With LDA, we obtain for monoclinic AgCd2GaTe4 (Pm, monoclinic) a computed band gap E_g of 0.0 eV.

Calculations on Au8Ag (I4/mmm) (-0.5% uniaxial strain along [110]) with HSE06 yield a computed band gap E_g of 0.0 eV.

With AM05, we obtain for cubic GeOTi3 (Pm-3m, cubic) a computed band gap E_g of 0.0 eV.

Calculations on Hf2Ir2Co2InGa (I-4) with PBEsol yield a computed band gap E_g of 0.0 eV.

Calculations on MnPd4Pt (C2/m) (+2% biaxial strain in the (001) plane) with mTASK yield a computed band gap E_g of 0.0 eV.

Calculations on Cd3GeS3Te (Amm2) (-1.5% biaxial strain in the (001) plane) with DD-r²SCANH yield a computed band gap E_g of 1.7 eV.

With EV93, we obtain for orthorhombic ClHoS (Pmmn, orthorhombic) (remark: doubtful: the run may have ended in a false, metastable or unconverged electronic or spin state) a computed band gap E_g of 0.0 eV.

Calculations on hexagonal Co4NiPd (P-6m2, hexagonal) with HSEsol yield a computed band gap E_g of 0.0 eV.

With rVV10, we obtain for orthorhombic C3H20N4S10 (Fmm2, orthorhombic) a computed band gap E_g of 1.4 eV.

Calculations on monoclinic Cd4Cu2La3 (C2/m, monoclinic) with HSE06 yield a computed band gap E_g of 0.0 eV.

Calculations on AuSnSb (P213) (+1% biaxial strain in the (001) plane) with PBEsol yield a computed band gap E_g of 0.0 eV.

Calculations on orthorhombic ordered Mg1.5Zn0.5Au (Cmmm, orthorhombic) with TM yield a computed band gap E_g of 0.0 eV.

With HSE06+D3, we obtain for C10H10O4Te2 (P-1) (at 1.5 GPa) a computed band gap E_g of 3.2 eV.

With HSEsol, we obtain for orthorhombic IrNbTa (Fmmm, orthorhombic) a computed band gap E_g of 0.0 eV.

Calculations on cubic ordered HgS0.25Te0.75 (P-43m, cubic) (ε_biax = -1.5% in the (001) plane) with WC yield a computed band gap E_g of 0.0 eV.

Calculations on orthorhombic CoCu2I4 (Fmm2, orthorhombic) with TPSS yield a computed band gap E_g of 0.6 eV.

With HSE06, we obtain for La2PtAuGa4Al8 (I4/mmm) a computed band gap E_g of 0.0 eV.

With HSE06, we obtain for monoclinic Co2NiPd (P21/m, monoclinic) a computed band gap E_g of 0.0 eV.

Calculations on orthorhombic Na2FeC5N6H4O3 (Pnnm, orthorhombic) with r2SCAN yield a computed band gap E_g of 2.6 eV. When Na2FeC5N6H4O3 (Pnnm) is measured, the optical gap is 2.5 eV (single crystal, along c, 100 K, polarized absorption).

With TASK, we obtain for CTe2 (Pbcn) (-2.4% biaxial strain in the (001) plane) a computed band gap E_g of 1.4 eV.

With HSE06, we obtain for Ca2CoPtN (P4/mmm) a computed band gap E_g of 0.0 eV.

Calculations on tetragonal As3Be4Cs (P4/mmm, tetragonal) ([001] axis strained by +3%, remaining dimensions unchanged) with PBEsol yield a computed band gap E_g of 0.4 eV.

With optB86b-vdW, we obtain for orthorhombic CsNbO4Rb2 (Fmm2, orthorhombic) a computed band gap E_g of 3.5 eV.

Calculations on orthorhombic CI4 (Cmc21, orthorhombic) with PBE0 yield a computed band gap E_g of 3.3 eV.